With DFT (PBEsol), we obtain for N₂SrZn₂ (P-3m1, #164) a density of 6.218 g/cm³, a mean distance to the nearest neighbour of 2.214 Å, a lattice constant a of 3.504 Å, a lattice constant c of 6.187 Å and a mean distance from the N site to its 4 nearest neighbours of 2.128 Å.
With DFT (PBE), we obtain for CFe₄ (P-43m, #215) a density of 6.832 g/cm³, a mean distance to the nearest neighbour of 1.798 Å, a lattice constant a of 3.853 Å and a mean distance from the C site to its 4 nearest neighbours of 1.798 Å. In experiments on CFe4 (P-43m), a = 3.878 Å.
With rev-vdW-DF2, we obtain for Sn3GeO4 (Cm) a volume of 17 Å³ per atom.
With MACE-MPA-0 (machine-learned potential), we obtain for Mo₂N₅TiZr₂ (R-3m, #166) a volume of 11 Å³ per atom.
With SevenNet-l3i5 (machine-learned potential), we obtain for NiW₂ (Fm-3m, #225) (remark: without LO-TO splitting) a highest zone-center phonon frequency of 228 cm⁻¹.
With PBE+D3, we obtain for rock-salt CaS (Fm-3m) (at 1.5 GPa) a calculated smallest direct gap of 3.136 eV. Measurements on CaS (NaCl structure, Fm-3m) at ambient pressure find a smallest direct gap of 5.34 eV (2 K, at X).
Calculations on cassiterite (O₂Sn) (initially in the rutile phase) with DFT (PBE) yield a formation energy of -1.6 eV per atom. As measured, it has a formation enthalpy of -577.6 kJ/mol, or -1.995 eV/atom (298 K).
Calculations on BaSe₃Ti (Amm2, #38) with SevenNet-l3i5 (machine-learned potential) (remark: without LO-TO splitting) yield a highest zone-center phonon frequency of 240 cm⁻¹.
Calculations on stumpflite (PtSb) with PET-OMAD-S (machine-learned potential) (remark: without LO-TO splitting) yield a highest zone-center phonon frequency of 180 cm⁻¹.
With rev-vdW-DF2, we obtain for HSe (P4₁2₁2, #92) a mean electron effective mass of 0.61 electron masses.
With PBE+D3(BJ), we obtain for S₃SeZr₂ (P3m1, #156) a density of 4.367 g/cm³, a mean distance to the nearest neighbour of 2.574 Å, a lattice constant a of 3.661 Å, a lattice constant c of 11.71 Å and a mean distance from the Zr site to its 6 nearest neighbours of 2.586 Å.
Calculations on a sheet of BiInSe3 (+1.2% uniaxial strain in its plane, at right angles to a shortest lattice vector) with HSE06@PBE yield an ionization potential of 6.1 eV.
Calculations on Co₂O₇Tc₂ (I4₁/amd, #141) with PBE+U yield a largest spin moment on one atom of 2.720 μB.
Calculations on PbPTe3 (P21/c) with DFT (PBEsol) yield a calculated band gap of 0.4 eV.
Calculations on Co₄NiSi₁₀ (R-3m, #166) with PET-OMat-S (machine-learned potential) yield a shear modulus (Hill average) of 65.79 GPa, a Young's modulus (Hill average) of 174.6 GPa, an elastic constant C11 of 263.8 GPa, an elastic constant C12 of 124.2 GPa, an elastic constant C13 of 117.1 GPa and an elastic constant C33 of 266.0 GPa.
Calculations on tetragonal BaTiO3 (P4mm) (-1.2% uniaxial strain along [001]) with DFT (PBE) yield a mean transverse strain of 0.257 %.
Calculations on Au₂KLiS₂ (Amm2, #38) with r2SCAN+D3(BJ)-ATM yield a volume of 24 Å³ per atom.
With DFT (PBE), we obtain for tetragonal C₂Sr (uniaxial ε_[110] = +3%, ε_⊥ = 0) (remark: without LO-TO splitting) a highest zone-center phonon frequency of 1858 cm⁻¹. Measurements on unstrained C2Sr (I4/mmm) find a highest zone-centre phonon of 1850 cm⁻¹ (powder).
With PET-OMat-S (machine-learned potential), we obtain for NbSi₆Ta₂ (C222, #21) (remark: without LO-TO splitting) a highest zone-center phonon frequency of 395 cm⁻¹.
Calculations on HfO₆Sc₂Sr (Pmc2₁, #26) with MACE-MPA-0 (machine-learned potential) yield a lowest optical phonon at the zone centre (negative if imaginary) of 87.88 cm⁻¹.
Calculations on N₄Ti₃Zr (Cmmm, #65) ((001) biaxial strain, ε = +1.6%) with DFT (r2SCAN) yield a calculated band gap of 0.0 eV.
Calculations on O₃Y₂ (P-3m1, #164) (lattice parameters set to La₂O₃ values) with HSE06@PBE yield a calculated band gap of 4.9 eV. Measurements on unstrained O3Y2 (Ia-3) find a band gap of 5.6 eV (approximate value).
Calculations on As₂Nb (C2/m, #12) with DFT (PBEsol) yield a lattice constant a of 9.334 Å, a lattice constant b of 3.364 Å, a lattice constant c of 7.772 Å, a density of 7.583 g/cm³, a mean distance to the nearest neighbour of 2.597 Å and a β of the conventional cell of 119.4 °. When it is measured, a = 9.354, b = 3.381, c = 7.799 Å (on the paper's own axes) and the density is 7.41 g/cm³ (monoclinic).
Calculations on GaBP2 (P-4m2) with DFT (LDA) yield a bulk modulus of 122 GPa.
Calculations on AgCu3Ni2Sn2 (Amm2) with DFT (PBE) yield a longest distance from Cu to its first shell of neighbours of 2.961 Å.
Calculations on Mn3FeNi4 (P4/mmm) with PET-OMat-S (machine-learned potential) yield an elastic constant C44 of 101.2 GPa, a Poisson's ratio (Hill average) of 0.330, a longitudinal speed of sound in a polycrystal of 5.276 km/s, a transverse speed of sound in a polycrystal of 2.655 km/s and an elastic Debye temperature of 387.2 K.
With TPSS, we obtain for AuIn₂SbSn₂ (R3m, #160) ((0001) biaxial strain, ε = -1.2%) a calculated band gap of 0.0 eV.
With MACE-MPA-0 (machine-learned potential), we obtain for CdMg (Pm-3m, #221) (remark: without LO-TO splitting) a highest zone-center phonon frequency of 161 cm⁻¹.
Calculations on C₅Nb₃W₃ (Cm, #8) with DFT (PBEsol) yield a density of states within about 0.4 eV of the Fermi level of 0.412 states/eV per atom.
Calculations on YNbO4 (P2/c) (+1.5% biaxial strain in the (010) plane, other dimensions held) with HSE06@PBE yield a calculated smallest direct gap of 5.701 eV. Experimentally, YNbO4 (C2/c) has an optical gap of 4.4 eV (at an unstated temperature, from Tauc plots of transmittance, on a single crystal).
With DFT (PBEsol), we obtain for AlNbO₄ (P2₁, #4) a bulk modulus of 225 GPa.
With PET-MAD-S 1.6 (machine-learned potential), we obtain for CdN₂Si (R3m, #160) ((0001) biaxial strain, ε = -1%) (remark: without LO-TO splitting) a highest zone-center phonon frequency of 1084 cm⁻¹.